First-principles data

Compound & Symmetry & Case & Method & Remark & Result & experiment \\
\hline
trigonal Pd$_2$TeSe$_6$ & P$\bar{3}$1m, trigonal & - & GGA-PBEsol & without LO-TO splitting & top zone-centre optical mode 206 cm^-1 & - \\
trigonal Co$_2$Al$_3$ & P$\bar{3}$m1, trigonal & - & PET-OMat-S (machine-learned potential) & - & elastic stiffness coefficient c$_{44}$ 72.27 GPa; Poisson's ratio from the Hill-averaged bulk and shear moduli 0.268; longitudinal acoustic velocity (polycrystalline average) 6.989 km s⁻¹; S-wave velocity of the polycrystalline material 3.937 km s⁻¹; θ$_D$ from the mean sound velocity 545.4 K & - \\
tetragonal LaFe$_4$Al$_8$ & I4/mmm, tetragonal & (001) plane strained biaxially by -2.25%, remaining dimensions unchanged & r2SCAN+rVV10 & - & D(E) averaged from about 0.4 eV below to about 0.4 eV above E$_F$ 0.499 states/eV per atom; spin polarization P close to the Fermi level -41.84 %; highest spin magnetic moment among all atomic sites 1.911 Bohr magnetons & - \\
tetragonal Pb$_2$ZrSnO$_6$ & P4/mmm, tetragonal & - & DD-r2SCANH & - & computed E$_g$ (direct) 3.931 eV; median photon energy hν for optical transitions 7.580 eV & - \\
B-Ta$_2$O$_5$ & C2/c, monoclinic & -1.5% [100] uniaxial strain & GGA-PBEsol & - & electron band mass 1.50 mₑ & - \\
Ni3Fe & I4/mmm & on the lattice of Ni3Sn & rVV10 & - & D(E) averaged from about 0.2 eV below to about 0.2 eV above E$_F$ 1.142 states/eV per atom; mean Fermi velocity ⟨v$_F$⟩ 2.210 10⁵ m/s; spin polarization P close to the Fermi level -69.41 %; highest spin magnetic moment among all atomic sites 2.917 Bohr magnetons & unstrained Ni3Fe (Cu3Au type, Pm-3m): ordered moment = 2.99 μB (for Fe, ordered state) \\
scheelite-type PbWO$_4$ & I4$_1$/a, tetragonal & +1% [001] uniaxial strain & r²SCAN & - & atomic volume 15 Å3/atom & unstrained PbWO4 (I41/a): volume = 14.99 Å³/atom (290 K, diffraction) \\
ScIn3N4 & P-43m & - & HSE & - & computed band gap E$_g$ 2.1 eV & - \\
tetragonal Ru$_4$CuAl$_5$ & P4/mmm, tetragonal & uniaxially strained by +3% along [100], zero transverse strain & GGA-PBEsol & - & computed band gap E$_g$ 0.0 eV & - \\
MnRu5Sn6 & C2/m & - & GGA-PBEsol & - & D(E) averaged from about 0.4 eV below to about 0.4 eV above E$_F$ 0.853 states/eV per atom; spin polarization P close to the Fermi level -10.18 %; shear modulus (VRH average) 65.63 GPa; VRH-averaged elastic modulus E 171.4 GPa; highest spin magnetic moment among all atomic sites 3.207 Bohr magnetons; Poisson's ratio from the Hill-averaged bulk and shear moduli 0.306 & - \\
rhombohedral Nb$_2$IrGa$_3$ & R$\bar{3}$m, rhombohedral & - & OFR2 & - & D(E) averaged from about 0.2 eV below to about 0.2 eV above E$_F$ 0.583 states/eV per atom & - \\
TiAlO3 & Pnma, no. 62 & - & WC & - & magnetization M 0.2 μB/atom & - \\